formula & space group & case & theory & remark & result & experimental value \\
\hline
In2Al2NSb3 & P-4m2 & - & HSE06 & - & minimum optical phonon frequency ω$_{min}$ at the Γ point (imaginary modes negative) 41.94 cm⁻¹ & - \\
Ca2V2O7 & C2/m & - & HSE06 & - & theoretical band gap 4.74 eV & Ca2V2O7 (P-1): band gap 2.67 eV (powder, UV-visible absorption edge) \\
r-BN & - & at a pressure of 2 GPa & MN12-SX & - & theoretical E$_g$^dir 6.337 eV & BN (hexagonal (layered), P63/mmc): smallest direct gap 6.42 eV (film, 300 K, photocurrent excitation spectroscopy) \\
hexagonal Mo$_2$Pt$_3$Ni & P$\bar{6}$m2, #187 & - & r2SCAN & doubtful: the cells may be in different spin or electronic states, so their differences needn't come from the stated change & density of electronic states g(E) within roughly 0.2 eV on either side of the Fermi level 0.977 states/eV per atom & - \\